Simulation summary

MoGeSi (010) surface (No. 43), 6.6 Å slab; r2SCAN meta-GGA; DOS within ~0.2 eV of E$_{F}$: 0.523 states/eV per atom
molybdenum, thin film exposing the (111) face, ca. 13 Å thick; DFT (PBE); DOS within ~0.2 eV of E$_{F}$: 0.858 states/eV per atom
Ca$_{4}$F$_{6}$BrCl (No. 6); DFT (PBE); mean atomic volume: 18.1 A^3/atom
strontium sulfide, thin film exposing the (110) face, about 8 Å thick, with barium in place of the outermost strontium; HSE06@PBE; ionization potential (IP): 4.22 eV
AlB2-type TaB2 (P6/mmm), neutral Ta vacancy, 24-atom cell; DFT (PBEsol); DOS within ~0.4 eV of E$_{F}$: 0.220 states/eV per atom
Sr$_{2}$CaO$_{3}$ (No. 164), substitutional N impurity at the O site (N$_{\mathrm{O}}$) (next to 3 Ca and 3 Sr), 8.33% nitrogen-substituted, -2.4% equibiaxial strain in (0001) ∥ cubic {111}; DFT (PBE); unit-cell parameter a: 3.508 Å; length of lattice vector c: 9.009 Å; mean dopant–neighbour distance over the 6 closest atoms: 2.535 Å; relative change in volume per atom: 0.727 %
In$_{4}$TeSe$_{2}$S (No. 8); r²SCAN+D3(BJ); hole effective mass (harmonic mean over directions): 0.274 m_e
YTeF (No. 166), neutral F vacancy defect (Vac$_{\mathrm{F}}$), 24-atom cell, μ$_{i}$ = μ$_{i}$(pure element); LAK (remark: doubtful: it includes the strain energy of another functional's geometry); defect formation enthalpy ΔH$_{f}$: 5.66 eV
titanium disulfide (No. 164); PBE+D3(BJ); unit-cell parameter a: 3.360 Å; length of lattice vector c: 5.499 Å; ρ: 3.459 g cm⁻³; average nearest-neighbor distance ⟨d$_{NN}$⟩: 2.410 Å; average spacing between adjacent layers: 5.499 Å; vs experiment: a = 3.4 Å (powder X-ray diffraction), density = 3.28 g/cm³
MnCoP (010) surface (No. 62), 3.4 Å slab; DFT (PBEsol); workfunction: 4.63 eV
Hf$_{2}$TiSnO$_{8}$ (No. 3); r2SCAN meta-GGA; calculated band-gap energy: 3.57 eV
Co3Ni2Si10 (R-3m), Au substituting for Ni, 25% Au; r2SCAN meta-GGA; DOS within ~0.4 eV of E$_{F}$: 0.235 states/eV per atom
MgZnO$_{2}$, thin film exposing the (001) face, ≈9-Å-thick layer, film plane {100} in the underlying cubic frame, outermost Zn exchanged for Cu; DFT (PBE); workfunction: 4.81 eV
CoFe (001) surface (No. 13), 5.7 Å slab; r2SCAN meta-GGA (remark: doubtful: it includes the strain energy of another functional's geometry); E$_{surf}$: 2.71 J m⁻²
cubic cadmium selenide (110) surface (No. 216), 4.3 Å slab; HSE06@PBE; ionization potential (IP): 6.26 eV; vs experiment: CdSe (phase not stated): ionisation energy = 6.62 eV (single crystal, (110) face, 1x1 surface)
δ-GaSe (P63mc), sheet, 2 layers; r²SCAN+D3(BJ)-ATM; electron effective mass m*: 0.16 m_e
ScHf$_{3}$, thin film exposing the (0001) face, ca. 10 Å thick; DFT (PBEsol); workfunction: 4.24 eV
RuNiSi2 (P21); DFT (PBEsol); formation enthalpy: -0.67 eV atom⁻¹
dimolybdenum nitride (10$\bar{1}$1) surface (No. 166), 9.8 Å slab; DFT (PBE); workfunction: 3.98 eV; vs experiment: Mo2N (phase not stated): work function = 5.33 eV
Hf$_{5}$TiN$_{6}$ (No. 164); DFT (PBEsol); DOS within ~0.4 eV of E$_{F}$: 0.324 states/eV per atom
C15 SrRh$_{2}$, neutral C interstitial (C$_{\mathrm{i}}$), 24 atoms per supercell; optB88-vdW; DOS within ~0.4 eV of E$_{F}$: 1.067 states/eV per atom
TaMoC$_{2}$ (No. 187); DFT (PBE); bulk elastic modulus: 318 GPa
ordered Mg$_{0.5}$Cd$_{0.5}$Cl$_2$ (P2/c); MACE-MPA-0+D3(BJ) (machine-learned potential); bulk elastic modulus: 27 GPa
molybdenum mononitride (No. 194), neutral N vacancy defect (Vac$_{\mathrm{N}}$), N-rich environment, 32 atoms per supercell; DFT (PBEsol); defect formation enthalpy ΔH$_{f}$: 1.69 eV
SnSiGe$_{2}$ (11$\bar{2}$0) surface (No. 160), 6.3 Å thick hydrogen-passivated film; DFT (PBE); calculated band-gap energy: 1.20 eV
wurtzite aluminum phosphide (11$\bar{2}$0) surface (No. 186), 5.8 Å slab; HSE06@PBE; EA: 4.23 eV
GeSb$_{2}$Se$_{2}$Te$_{2}$ (No. 160), neutral H interstitial (H$_{\mathrm{i}}$), 28-atom cell, μ$_{i}$ = μ$_{i}$(pure element); r²SCAN+rVV10; defect formation enthalpy ΔH$_{f}$: 0.70 eV
CoNiGeSi (010) surface (No. 26), 17.5 Å slab; DFT (PBEsol); average nearest-neighbor distance ⟨d$_{NN}$⟩: 2.271 Å; geometric slab thickness excluding atomic radii: 16.16 Å; shortest interatomic contact: 2.219 Å
SbI3Cl7F (P1); PBE+D3(BJ); mean atomic volume: 31.3 A^3/atom
Al2Si2O7 (C2/c); PBE0@PBE; calculated E$_{g}$ (direct): 7.960 eV
ScAlN$_{2}$ (11$\bar{2}$0) surface (No. 156), 5.0 Å slab; DFT (PBE); EA: 2.57 eV
Heusler Co2MnGa (Fm-3m), (110) surface, 6.0 Å film; DFT (PBEsol); workfunction: 4.75 eV